Simulation summary

## Ga4Pt2Ir2Cs in P4/mmm
r²SCAN+rVV10 results
enthalpy of formation: -0.3 eV atom⁻¹

## Pt2SmB2C in I4/mmm
r²SCAN results
enthalpy of formation: -0.7 eV atom⁻¹

## PbCsTeF7 in Pmn21
r²SCAN results
enthalpy of formation: -2.5 eV atom⁻¹

## wadsleyite (Mg2SiO4) in Imma
r²SCAN results
enthalpy of formation: -3.0 eV atom⁻¹
expt.: formation enthalpy -2147 kJ/mol, or -3.179 eV/atom (powder, 298 K, drop-solution calorimetry)

## Mo6SbS8 in R-3
r²SCAN results
enthalpy of formation: -0.7 eV atom⁻¹

## MgCaCl4 in P2/m
r²SCAN+rVV10 results
enthalpy of formation: -2.5 eV atom⁻¹

## Al4Ni3Co2 in C2/m
r²SCAN results
enthalpy of formation: -0.6 eV atom⁻¹

## Nb2Mo3O13Cl2 in Pm
r²SCAN+rVV10 results
enthalpy of formation: -2.2 eV atom⁻¹

## HAsO2 in Iba2
r²SCAN results
enthalpy of formation: -1.2 eV atom⁻¹

## Ga4Nb2Zr3 in P63/mcm
r²SCAN results
enthalpy of formation: -0.6 eV atom⁻¹

## Al6CaCsGe2 in P4/mmm
GGA-PBE results
enthalpy of formation: -0.2 eV atom⁻¹

## Sn2Ni2La in P4/nmm
r²SCAN+rVV10 results
enthalpy of formation: -0.6 eV atom⁻¹

## Ti2BBr2 in R-3m
rev-vdW-DF2 results
enthalpy of formation: -1.0 eV atom⁻¹

## MAX-phase AlTi2N
r²SCAN+rVV10 results
enthalpy of formation: -1.3 eV atom⁻¹

## CsPdTe in C2/m
r²SCAN+rVV10 results
enthalpy of formation: -0.7 eV atom⁻¹

## SnGeO3 in P212121
HSE06+D3 results
enthalpy of formation: -1.5 eV atom⁻¹